Computed values

compound; symmetry; system; functional; remark; result; measured
Sr2CuO2At; R-3m; -; MS-PBEl; -; "theoretical largest gap near EF 2.690 eV; theoretical E_LUMO − E_HOMO 2.690 eV"; -
Sr5Ca3Si4; Pm; -; rSCAN; -; "theoretical largest gap near EF 0.613 eV; theoretical E_LUMO − E_HOMO 0.613 eV"; -
MgCdHgTe3; P-4m2; Mn-for-Cd substitution (Mn_{Cd}), 1/4 substitution; DFT-HSE06; -; "theoretical largest gap near EF 1.341 eV; theoretical E_LUMO − E_HOMO 1.341 eV; net magnetic moment of the simulation cell (spin only) 5 Bohr magnetons; maximum local spin moment 4.487 Bohr magnetons"; -
MgZn7S4Se4; Cm; I-for-S substitution (I_{S}) (site 2 of 4), 1/8 substitution; DFT-HSE06; -; "theoretical largest gap near EF 2.516 eV; theoretical E_LUMO − E_HOMO 0.000 eV"; -
CuSiO3; Pmma; -; DFT-HSE06; "not the ground state; doubtful"; theoretical largest gap near EF 3.801 eV; CuSiO3 (dehydrated dioptase, R-3): band gap 3.52 eV (powder, 300 K, UV-VIS reflectance)
InGa3P3As; Amm2; -; DD-r²SCANH; -; "theoretical largest gap near EF 1.825 eV; theoretical E_LUMO − E_HOMO 1.825 eV"; -
LiH2OCl; Pmma; P-for-O substitution (P_{O}), 1/8 substitution; DFT-r2SCAN; -; "theoretical largest gap near EF 2.373 eV; theoretical E_LUMO − E_HOMO 2.010 eV"; -
BaMgF4; Cmcm; Au substituting for Mg, 1 in 4; DFT-HSE06; -; "theoretical largest gap near EF 3.135 eV; theoretical E_LUMO − E_HOMO 3.135 eV; net magnetic moment of the simulation cell (spin only) 1 Bohr magnetons; maximum local spin moment 0.655 Bohr magnetons"; undoped BaMgF4 (Cmc21): optical gap 9.5 eV (absorption onset from transmission and excitation spectra)
antarcticite (CaH12O6Cl2); -; -; DD-RSH-CAM; -; "theoretical largest gap near EF 8.950 eV; theoretical E_LUMO − E_HOMO 8.950 eV"; -
two-layer pseudowollastonite (CaSiO3); C2/c; Cu substituting for Ca (site 2 of 2), 1 in 6; DFT-PBEsol; -; "theoretical largest gap near EF 3.103 eV; theoretical E_LUMO − E_HOMO 1.030 eV"; -
In2Al2P3As; Cmm2; -; r²SCANh; -; "theoretical largest gap near EF 2.075 eV; theoretical E_LUMO − E_HOMO 2.075 eV"; -
KNaZn3O4; Cm; -; DD-r²SCANH; -; "theoretical largest gap near EF 4.096 eV; theoretical E_LUMO − E_HOMO 4.096 eV"; -
ScAuO3; Cmmm; Zn-for-Au substitution (Zn_{Au}) (site 2 of 2), 1/6 substitution; r²SCAN+rVV10; -; "theoretical largest gap near EF 0.522 eV; theoretical E_LUMO − E_HOMO 0.000 eV"; -
Ga4SnSb2Te; I-42m; Al substituting for Ga, 1 in 16; r²SCAN0+SOC; -; "theoretical largest gap near EF 1.312 eV; theoretical E_LUMO − E_HOMO 1.312 eV"; -
Cu2ZnO4; I41/amd; Cd-for-Zn substitution (Cd_{Zn}), 1/4 substitution; PBE0; not the ground state; "theoretical largest gap near EF 2.275 eV; theoretical E_LUMO − E_HOMO 2.275 eV; net magnetic moment of the simulation cell (spin only) 16 Bohr magnetons; maximum local spin moment 1.108 Bohr magnetons"; -
SrAl2Se4; Cccm; Cd-for-Al substitution (Cd_{Al}), 1/16 substitution; DFT (LDA); -; "theoretical largest gap near EF 2.624 eV; theoretical E_LUMO − E_HOMO 0.000 eV"; -
Ca3Mn2O7; Cmc21; Al-for-Mn substitution (Al_{Mn}), 12.5% Al substitution; DFT-r2SCAN; not the ground state; "theoretical largest gap near EF 0.892 eV; theoretical E_LUMO − E_HOMO 0.000 eV"; undoped Ca3Mn2O7 (Cmc21): band gap 1.29 eV (polycrystal, 295 K, diffuse reflectance)
Ba2NH; R3m; -; DFT-HSE06; -; "theoretical largest gap near EF 2.341 eV; theoretical E_LUMO − E_HOMO 2.341 eV"; -
Ti2Pt2GeSi; R3m; -; DD-RSH-CAM; -; "theoretical largest gap near EF 1.468 eV; theoretical E_LUMO − E_HOMO 1.468 eV"; -
NaSc7C6; P1; dopants close together; MS1; -; "theoretical largest gap near EF 0.474 eV; theoretical E_LUMO − E_HOMO 0.000 eV"; -
MgCd4ZnTe6; P3m1; -; HSE03; -; "theoretical largest gap near EF 1.559 eV; theoretical E_LUMO − E_HOMO 1.559 eV"; -
cubic CsCdCl3; Pm-3m; -; DFT-HSE06; -; "theoretical largest gap near EF 3.102 eV; theoretical E_LUMO − E_HOMO 3.102 eV"; CsCdCl3 (P63/mmc): optical gap 4.75 eV (optical absorption)
CdHg4Te5; I-4; -; PBE0-1/3; doubtful: the run may have ended in a false, metastable or unconverged electronic or spin state; "theoretical largest gap near EF 0.737 eV; theoretical E_LUMO − E_HOMO 0.737 eV"; Hg0.8Cd0.2Te (alloy, F-43m): band gap 0.16 eV (298 K, optical absorption)
Hf2SSe3; P2/m; P-for-S substitution (P_{S}), 1/4 substitution; HSE06+D3(BJ); -; "theoretical largest gap near EF 0.534 eV; theoretical E_LUMO − E_HOMO 0.000 eV"; undoped Hf2SSe3 (alloy, P-3m1): band gap 1.35 eV (300 K, optical absorption edge)